Calculated properties

According to r2SCAN meta-GGA, monoclinic NaGeTaO5 (C2/c, No. 15) has a mean atomic volume of 13 Å3/atom. Experimentally, NaGeTaO5 (C2/c) has a volume of 12.75 Å³/atom (diffraction). According to DFT (PBEsol), hexagonal Sr3Ra (P6_3/mmc, No. 194) has a calculated bandgap of 0.0 eV. According to r2SCAN meta-GGA, monoclinic RhAgS2 (P2_1/m, No. 11) has an electronic dielectric constant of 12.07, a wavenumber of the lowest optical phonon at the Γ point of 31 cm⁻¹ and an ω_max(Γ) with LO–TO splitting of 397 cm⁻¹. At the r²SCAN+rVV10 level, orthorhombic In2TlCa7N2 (Cmmm, No. 65) shows a highest Drude plasma frequency along any direction of 4.17 eV and a largest minus smallest principal plasma frequency of 1.94 eV.